Relaxed structures from a DFT study of Pt on In's site in In2O3 (Ia-3); S6-symmetric In site

They can include metastable forms, forms that only their symmetry keeps from distorting, and reference structures, such as a clean host or a free molecule. Many lattices were held, and may come from another functional.

A supercell with the defect (31 In, 48 O and 1 Pt atoms, charge +2, net moment 1 μB), relaxed in r2SCAN:
80
Lattice="0 0 -10.1756 0 10.1756 0 10.1756 0 0" pbc="T T T"
In 7.622 2.2 -10.157
In 2.545 2.902 -10.141
O 8.852 8.938 -9.338
O 3.662 1.35 -9.225
O 6.531 3.757 -9.201
O 1.421 6.473 -9.193
O 9.29 1.324 -8.892
O 1.277 9.313 -8.875
O 0.957 3.683 -8.823
O 8.824 6.128 -8.765
O 6.058 6.54 -8.846
O 4.058 8.767 -8.821
O 6.445 0.981 -8.748
O 3.742 4.123 -8.739
In 5.093 2.564 -7.965
In 0.02 7.618 -7.969
In 2.891 0.029 -7.628
In 7.965 0.009 -7.623
In 2.212 5.092 -7.608
In 7.289 5.111 -7.629
In 0.027 2.542 -7.285
In 5.067 7.631 -7.29
O 1.352 0.955 -6.486
O 8.844 4.12 -6.539
O 3.741 6.067 -6.504
O 9.205 8.755 -6.494
O 6.432 9.201 -6.523
O 4.12 1.434 -6.438
O 6.066 3.67 -6.435
O 0.976 6.523 -6.422
O 8.767 1.353 -6.102
O 1.431 3.736 -6.05
O 6.505 6.434 -6.068
O 3.642 8.844 -6.057
In 0 0 -5.088
In 5.088 0 -5.088
In 2.564 2.211 -5.077
In 7.626 2.887 -5.11
In 0 5.088 -5.088
In 5.088 5.088 -5.088
In 2.55 7.289 -5.066
In 7.612 7.964 -5.099
O 6.534 1.331 -4.118
O 3.671 3.741 -4.107
O 8.744 6.439 -4.125
O 1.409 8.822 -4.073
O 9.199 3.653 -3.753
O 3.744 0.975 -3.652
O 0.971 1.421 -3.682
O 6.435 4.108 -3.671
O 4.11 6.506 -3.741
O 6.056 8.742 -3.737
O 8.824 9.22 -3.689
O 1.332 6.056 -3.636
In 5.108 2.545 -2.885
In 10.149 7.633 -2.891
In 7.964 5.084 -2.567
In 2.21 10.166 -2.552
In 2.886 5.064 -2.547
In 7.285 10.147 -2.548
In 10.156 2.558 -2.207
In 5.083 7.612 -2.21
O 6.118 1.408 -1.354
O 1.352 4.047 -1.411
O 6.433 6.053 -1.436
O 9.219 6.492 -1.352
O 3.731 9.195 -1.427
O 8.898 0.863 -1.3
O 4.118 3.636 -1.329
O 0.885 8.851 -1.284
O 8.755 3.703 -0.983
O 3.645 6.418 -0.974
O 6.514 8.825 -0.95
O 1.323 1.237 -0.837
Pt 0 0 0
In 5.088 0 0
In 0 5.088 0
In 5.088 5.088 0
In 7.631 7.274 -0.035
In 2.554 7.976 -0.018

A supercell with the defect (63 In, 96 O and 1 Pt atoms, charge +2, net moment 1 μB), relaxed in r2SCAN:
160
Lattice="-10.1756 -10.1756 0 -10.1756 0 -10.1756 0 -10.1756 -10.1756" pbc="T T T"
O -11.491 -11.425 -19.503
O -14.281 -13.823 -19.018
O -16.61 -16.233 -18.915
In -13.062 -15.251 -17.811
In -12.381 -10.172 -17.799
In -15.273 -12.724 -17.464
In -10.148 -7.637 -17.461
O -16.61 -14.288 -16.687
O -11.143 -11.6 -16.672
O -13.912 -11.154 -16.697
O -8.826 -9.224 -16.703
O -16.232 -18.917 -16.617
O -14.289 -16.685 -16.611
O -11.588 -8.828 -16.279
O -18.918 -16.613 -16.235
O -13.841 -13.92 -16.24
In -12.727 -17.464 -15.275
In -15.267 -15.265 -15.267
In -17.81 -13.063 -15.253
In -12.73 -12.385 -15.268
In -10.165 -10.177 -15.268
In -7.622 -7.973 -15.257
O -13.823 -19.016 -14.281
O -16.684 -16.61 -14.289
O -11.599 -13.916 -14.299
O -8.753 -11.525 -14.295
O -13.832 -8.835 -14.306
O -11.154 -16.694 -13.92
O -16.237 -13.842 -13.92
O -14.292 -11.601 -13.922
O -11.521 -11.148 -13.877
O -9.2 -8.753 -13.93
O -11.143 -6.519 -13.927
O -13.918 -16.238 -13.843
O -19.016 -14.281 -13.823
O -8.834 -14.307 -13.828
O -6.423 -9.208 -13.835
In -15.252 -17.811 -13.062
In -10.173 -12.724 -13.064
In -17.463 -15.274 -12.725
In -12.387 -15.258 -12.733
In -13.059 -10.175 -12.729
In -7.971 -10.178 -12.719
In -2.896 -10.204 -12.713
In -12.375 -5.098 -12.73
In -10.198 -17.793 -12.377
In -15.257 -12.731 -12.387
In -5.098 -12.729 -12.375
In -10.171 -7.633 -12.38
O -8.827 -16.3 -11.593
O -13.918 -14.297 -11.6
O -16.63 -11.156 -11.61
O -6.421 -11.147 -11.596
O -11.518 -9.208 -11.609
O -8.826 -6.057 -11.595
O -11.458 -19.483 -11.468
O -11.146 -13.865 -11.526
O -9.202 -11.606 -11.521
O -19.464 -11.495 -11.462
O -14.291 -8.754 -11.527
O -4.061 -8.763 -11.523
O -6.045 -6.526 -11.516
O -11.131 -3.656 -11.52
O -11.601 -16.656 -11.157
O -16.697 -13.922 -11.153
O -13.85 -11.524 -11.152
O -6.521 -13.928 -11.144
O -3.65 -11.521 -11.119
O -8.747 -8.832 -11.148
O -11.598 -6.425 -11.147
In -10.179 -15.265 -10.171
In -12.723 -13.062 -10.174
In -17.796 -12.373 -10.202
In -7.633 -12.378 -10.169
In -15.26 -10.176 -10.187
In -10.176 -10.176 -10.176
In -5.091 -10.175 -10.164
In -12.718 -7.973 -10.182
In -7.628 -7.29 -10.177
In -10.172 -5.087 -10.18
In -5.088 -5.088 -10.176
In -12.716 -2.902 -10.208
In -7.635 -17.449 -10.143
In -2.556 -7.979 -10.149
O -8.754 -13.927 -9.204
O -11.604 -11.519 -9.203
O -16.701 -8.83 -9.232
O -6.501 -8.827 -9.199
O -13.831 -6.423 -9.208
O -3.654 -6.429 -9.198
O -8.75 -3.696 -9.195
O -0.887 -8.857 -8.889
O -8.894 -0.868 -8.884
O -9.22 -16.695 -8.831
O -11.525 -14.295 -8.756
O -14.306 -13.825 -8.835
O -16.29 -11.588 -8.828
O -6.06 -11.597 -8.825
O -13.931 -9.204 -8.755
O -11.149 -8.745 -8.831
O -9.206 -6.487 -8.825
O -6.434 -6.054 -8.752
O -11.524 -4.052 -8.759
O -8.833 -11.143 -8.742
O -3.721 -9.196 -8.741
In -10.181 -12.718 -7.971
In -15.253 -7.622 -7.977
In -5.095 -7.62 -7.964
In -10.154 -2.558 -7.974
In -7.976 -15.253 -7.621
In -12.38 -10.173 -7.633
In -7.292 -10.176 -7.622
In -17.455 -10.147 -7.639
In -7.964 -5.093 -7.619
In -2.888 -5.078 -7.626
In -10.179 -7.627 -7.288
In -5.099 -2.541 -7.289
O -13.929 -11.144 -6.517
O -8.83 -9.203 -6.475
O -1.335 -6.071 -6.529
O -11.517 -6.045 -6.523
O -6.433 -4.113 -6.508
O -9.208 -13.832 -6.424
O -11.151 -11.599 -6.422
O -6.06 -8.751 -6.429
O -4.114 -6.51 -6.432
O -9.197 -3.657 -6.432
O -11.598 -8.826 -6.056
O -8.752 -6.435 -6.052
O -3.667 -3.741 -6.063
O -6.528 -1.335 -6.07
O -6.52 -11.517 -6.045
In -12.73 -12.378 -5.094
In -10.186 -10.174 -5.083
In -5.088 -10.176 -5.088
In -7.622 -7.966 -5.084
In -2.541 -7.288 -5.098
In -10.176 -5.088 -5.088
In -5.084 -5.086 -5.084
In 0 -5.088 -5.088
In -7.624 -2.888 -5.077
In -5.088 0 -5.088
O -8.763 -11.523 -4.072
O -6.51 -6.432 -4.111
O -1.433 -3.739 -4.116
O -6.439 -9.197 -3.655
O -9.209 -8.751 -3.679
O -3.742 -6.064 -3.664
O -6.063 -3.666 -3.74
O -4.119 -1.434 -3.734
O -11.526 -11.127 -3.648
In -10.203 -12.714 -2.89
In -5.079 -7.627 -2.887
In -7.97 -10.179 -2.553
In -7.289 -5.1 -2.54
O -3.741 -4.118 -1.436
O -6.07 -6.528 -1.333
O -8.86 -8.927 -0.848
In -5.088 -5.088 0
Pt 0 0 0

A supercell with the defect (31 In, 48 O and 1 Pt atoms, charge +2, net moment 1 μB), relaxed in HSE06:
80
Lattice="0 0 -10.1514 0 10.1514 0 10.1514 0 0" pbc="T T T"
In 7.604 2.196 -10.137
In 2.546 2.905 -10.108
O 8.831 8.953 -9.357
O 3.653 1.35 -9.204
O 6.515 3.748 -9.176
O 1.417 6.453 -9.171
O 9.278 1.316 -8.877
O 1.262 9.286 -8.853
O 0.956 3.677 -8.799
O 6.044 6.523 -8.826
O 4.044 8.751 -8.799
O 6.434 0.983 -8.731
O 3.735 4.114 -8.716
O 8.801 6.135 -8.748
In 5.084 2.559 -7.946
In 0.03 7.592 -7.945
In 2.886 0.031 -7.609
In 7.946 0.022 -7.6
In 2.207 5.08 -7.586
In 7.271 5.102 -7.612
In 0.03 2.54 -7.264
In 5.055 7.614 -7.273
O 1.35 0.954 -6.464
O 8.823 4.112 -6.528
O 3.734 6.054 -6.489
O 9.18 8.742 -6.498
O 6.417 9.18 -6.509
O 4.109 1.43 -6.424
O 6.053 3.665 -6.42
O 0.981 6.504 -6.402
O 8.75 1.356 -6.089
O 6.488 6.422 -6.057
O 1.428 3.724 -6.034
O 3.634 8.822 -6.044
In 0 0 -5.076
In 5.076 0 -5.076
In 2.559 2.202 -5.06
In 7.605 2.885 -5.099
In 0 5.076 -5.076
In 5.076 5.076 -5.076
In 2.547 7.267 -5.052
In 7.593 7.949 -5.091
O 6.518 1.33 -4.108
O 3.663 3.73 -4.094
O 8.724 6.427 -4.117
O 1.401 8.796 -4.062
O 0.972 1.41 -3.653
O 9.171 3.648 -3.749
O 6.417 4.097 -3.662
O 4.098 6.487 -3.732
O 6.043 8.722 -3.727
O 8.801 9.197 -3.687
O 3.735 0.971 -3.643
O 1.328 6.039 -3.623
In 5.096 2.537 -2.879
In 10.121 7.612 -2.888
In 7.944 5.072 -2.565
In 2.206 10.129 -2.551
In 2.881 5.05 -2.54
In 7.266 10.12 -2.543
In 10.121 2.559 -2.207
In 5.068 7.592 -2.206
O 6.108 1.401 -1.352
O 1.35 4.017 -1.403
O 6.416 6.038 -1.436
O 9.195 6.474 -1.352
O 3.717 9.169 -1.42
O 8.889 0.866 -1.299
O 4.107 3.628 -1.325
O 0.873 8.835 -1.274
O 8.734 3.699 -0.98
O 3.636 6.404 -0.975
O 6.498 8.802 -0.947
O 1.32 1.198 -0.794
Pt 0 0 0
In 5.076 0 0
In 0 5.076 0
In 5.076 5.076 0
In 7.606 7.246 -0.044
In 2.547 7.955 -0.014

A supercell with the defect (31 In, 48 O and 1 Pt atoms, charge +2, net moment 1 μB), relaxed in PBEsol:
80
Lattice="0 0 -10.1698 0 10.1698 0 10.1698 0 0" pbc="T T T"
In 7.62 2.194 -10.15
In 2.542 2.897 -10.136
O 8.854 8.929 -9.329
O 3.664 1.35 -9.217
O 6.526 3.754 -9.195
O 1.42 6.468 -9.186
O 9.29 1.313 -8.892
O 1.274 9.31 -8.877
O 0.958 3.682 -8.818
O 8.82 6.123 -8.761
O 6.057 6.534 -8.84
O 4.054 8.763 -8.817
O 6.442 0.98 -8.743
O 3.74 4.118 -8.736
In 5.09 2.562 -7.963
In 0.019 7.617 -7.968
In 2.889 0.029 -7.626
In 7.967 0.003 -7.623
In 2.208 5.089 -7.605
In 7.284 5.109 -7.625
In 0.027 2.539 -7.281
In 5.064 7.627 -7.285
O 1.352 0.956 -6.483
O 8.838 4.115 -6.532
O 3.738 6.065 -6.498
O 9.199 8.748 -6.483
O 6.429 9.194 -6.518
O 4.116 1.431 -6.434
O 6.064 3.67 -6.432
O 0.976 6.518 -6.42
O 8.763 1.351 -6.103
O 6.499 6.431 -6.066
O 3.641 8.839 -6.056
O 1.429 3.734 -6.049
In 0 0 -5.085
In 5.085 0 -5.085
In 2.562 2.209 -5.075
In 7.622 2.885 -5.107
In 0 5.085 -5.085
In 5.085 5.085 -5.085
In 2.547 7.285 -5.063
In 7.608 7.961 -5.095
O 6.528 1.331 -4.114
O 3.671 3.739 -4.104
O 8.741 6.435 -4.12
O 1.407 8.819 -4.067
O 3.74 0.976 -3.652
O 0.971 1.422 -3.687
O 9.193 3.652 -3.749
O 6.432 4.105 -3.672
O 4.106 6.5 -3.738
O 6.054 8.738 -3.736
O 8.818 9.214 -3.687
O 1.332 6.055 -3.637
In 5.105 2.543 -2.885
In 10.143 7.631 -2.889
In 7.962 5.081 -2.565
In 2.885 5.061 -2.545
In 7.281 10.141 -2.544
In 2.203 10.166 -2.547
In 10.151 2.552 -2.202
In 5.079 7.608 -2.207
O 6.116 1.407 -1.353
O 1.35 4.046 -1.409
O 6.43 6.052 -1.434
O 9.212 6.488 -1.352
O 3.728 9.189 -1.427
O 8.896 0.86 -1.292
O 4.113 3.636 -1.329
O 0.88 8.857 -1.278
O 8.749 3.702 -0.983
O 3.644 6.416 -0.975
O 6.506 8.82 -0.953
O 1.316 1.241 -0.841
Pt 0 0 0
In 5.085 0 0
In 0 5.085 0
In 5.085 5.085 0
In 7.628 7.272 -0.033
In 2.55 7.976 -0.02
